{"formula": "BaO9Si3Ti", "sg": "P-6c2", "case": "biaxially strained by +0.5% in the (10-10) plane", "xc": "r²SCAN", "mean atomic volume [Å³/atom]": 13.5, "measured": "unstrained BaO9Si3Ti (P-6c2): volume 13.31 Å³/atom (diffraction)"}
{"formula": "Ag2Nb", "sg": "I4/mmm", "case": "under an applied pressure of 9 GPa", "xc": "r²SCAN", "mean atomic volume [Å³/atom]": 16.3}
{"formula": "Al5As2Sb3", "sg": "I-4m2", "case": "+1% biaxial strain in the (001) plane", "xc": "GGA-PBEsol", "mean atomic volume [Å³/atom]": 26.9}
{"formula": "TaTiN", "sg": "P4/nmm", "case": "+1% biaxial strain in the (100) plane", "xc": "r²SCAN", "mean atomic volume [Å³/atom]": 12.7}
{"formula": "Mg3CoF8", "sg": "Cmmm", "case": "+2% biaxial strain in the (100) plane", "xc": "GGA-PBEsol", "mean atomic volume [Å³/atom]": 11.4}
{"formula": "Ga7CCl12", "sg": "R-3", "xc": "GGA-PBE", "mean atomic volume [Å³/atom]": 22.5}
{"formula": "Cu2FN", "sg": "P-4m2", "xc": "GGA-PBEsol", "mean atomic volume [Å³/atom]": 11.5}
{"formula": "Cd4SeTe3", "sg": "P-43m", "xc": "DFT-LDA", "mean atomic volume [Å³/atom]": 31.1}
{"formula": "GaAlP2", "sg": "P-4m2", "xc": "PBEsol+D3(BJ)", "mean atomic volume [Å³/atom]": 20.1}
{"formula": "Zn2SSe", "sg": "P63mc", "case": "+1% biaxial strain in the (0001) plane", "xc": "Stillinger-Weber (force field)", "mean atomic volume [Å³/atom]": 21.7}
{"formula": "VSnS4", "sg": "P2/m", "case": "-0.75% biaxial strain in the (100) plane", "xc": "PBE+D3(BJ)", "remark": "not the ground state", "mean atomic volume [Å³/atom]": 19.3}
{"formula": "CIn2O", "sg": "P3m1", "xc": "optB88-vdW", "mean atomic volume [Å³/atom]": 17.4}